DFT results

Calculations on Ti3S4F (C2/m, No. 12) with r²SCAN+rVV10 yield a formation energy of -1.9 eV/atom.
With r²SCAN+U, we obtain for nickel cobalt oxide (NiCoO3) (R3, No. 146) a net magnetic moment of 0.2 μB/atom.
Calculations on Ba3Zn2Sc2P2O5 (I4/mmm, No. 139) with DFT (r2SCAN) yield a calculated band gap of 0.7 eV.
Calculations on TaSi2 (Fddd) (no spin) with DFT (r2SCAN) yield a density of 9.01 g/cm³, a cohesive energy of 6.19 eV/atom and a states at Fermi level of 0.231 per eV per atom. Measurements on TaSi2 (CrSi2 type (C40), P6222) find a density of 9.072 g/cm³ (X-ray density).
Calculations on strontium aluminum boride (SrAl3B) (Pmmm, No. 47) with DFT (r2SCAN) yield a density of 3.04 g/cm³, an energy above competing phases of 26 meV/atom, a cohesive energy of 4.05 eV/atom and a states at Fermi level of 0.26 per eV per atom.
With DFT (r2SCAN), we obtain for scandium ruthenium telluride (Sc6RuTe2) (P-62m, No. 189) a density of 5.23 g/cm³, an energy above competing phases of -8 meV/atom, a cohesive energy of 4.68 eV/atom and a states at Fermi level of 0.96 per eV per atom.
With r²SCAN+rVV10, we obtain for indium bismuth telluride (In3BiTe) (P2_1/m, No. 11) a shear modulus of 16 GPa and a Young's modulus of 38 GPa.
With DFT (r2SCAN), we obtain for copper zinc beryllium oxide (Cu20Zn3Be7O40) (I-4m2, No. 119) (remark: the magnetic order is undecided) a largest atomic moment of 1.03 μB, a magnetisation of 0.73 T and a lead of parallel spins over the best other order of 0.0 meV per magnetic atom.
Calculations on K14(Se3)(PO4)4 (P1, No. 1) with DFT (r2SCAN) yield a formation energy of -2.2 eV/atom.
With r²SCAN+U, we obtain for Cr2Si5O12 (C2) a volume of 13 Å³/atom.
With DFT (r2SCAN), we obtain for Li2O (lithium oxide) (P-6, No. 174) a volume of 8 Å³/atom. In the lab, Li2O (Fm-3m) shows a volume of 8.18 Å³/atom (diffraction).
With DFT (r2SCAN), we obtain for Li3GeS2 (P2/m, No. 10) a net magnetic moment of 0.0 μB/atom.